First-principles data

formula & space group & case & functional & remark & average volume per atom [Å³/atom] & experiment \\
\hline
Zr2Nb2FeCo & P42_12 & - & MS1 & - & 16.6 & - \\
NiAs-type IrSn & P6_3/mmc & -0.75% biaxial strain in the (11-20) plane & BEEF-vdW & - & 20.1 & unstrained IrSn (P63/mmc): volume = 19.05 Å³/atom (diffraction) \\
AlSH & P1 & - & rev-vdW-DF2 & - & 19.1 & - \\
MgAgZn2Te4 & Ama2 & - & r²SCAN & - & 30.5 & - \\
PF4 & P1 & - & PET-MAD-S 1.6+D3(BJ) (machine-learned potential) & - & 14.9 & - \\
C16H8N2 & P-1 & at 1 GPa & HSE06+D3 & - & 9.8 & C16H8N2 (P-1) at ambient pressure: volume = 10.38 Å³/atom (103 K, diffraction) \\
Y2NbVO8 & I-4m2 & +1% biaxial strain in the (110) plane & r²SCAN & - & 14.1 & - \\
ordered Sn0.6Si0.4 & R-3m & at 1.5 GPa & PET-MAD-S 1.6 (machine-learned potential) & - & 28.0 & - \\
Li2SiSe3 & Cc & - & r²SCAN & - & 22.8 & - \\
Au4Ag2Cd3 & C2/m & - & r2SCAN+D3(BJ) & - & 18.2 & - \\
Pb2MgCdSn2Se6 & C2 & - & r²SCAN & - & 26.4 & - \\
ScAg5 & C2/m & +2% biaxial strain in the (010) plane & HSEsol & - & 17.6 & - \\
LuKO2 & R-3m & - & r²SCAN & - & 17.8 & - \\
HfZr2S2Te4 & Cm & +2.4% biaxial strain in the (001) plane & r2SCAN+D3(BJ) & - & 29.5 & - \\
Ag2HfSe3 & C2/m & at 2 GPa & r²SCAN & - & 22.7 & - \\
Ni2AgSn & F-43m & - & PET-OMat-S (machine-learned potential) & - & 15.0 & - \\
MoNiAg2Al6 & Amm2 & - & PET-OMat-S (machine-learned potential) & - & 15.3 & - \\
C20H14S2 & P2_1/c & at 4 GPa & PET-OMat-S+D3(BJ) (machine-learned potential) & - & 8.3 & C20H14S2 (P21/c) at ambient pressure: volume = 10.11 Å³/atom (93 K, diffraction) \\
IrPdGe2Si2 & R-3m & - & MACE-MPA-0 (machine-learned potential) & - & 17.0 & - \\
Cd2Hf7O16 & R-3 & - & GGA-PBEsol & - & 12.0 & - \\
V5AgC2 & Immm & - & BEEF-vdW & - & 12.0 & - \\
TiRh2Al5 & Cm & - & HSE & - & 14.8 & - \\
CrZrNbN3 & I4mm & - & SevenNet-0 (machine-learned potential) & - & 10.7 & - \\
SnPt3Se8 & C2/m & - & rev-vdW-DF2 & doubtful: it relaxed to a cell whose proportions differ from the given one's by over 8% & 22.0 & - \\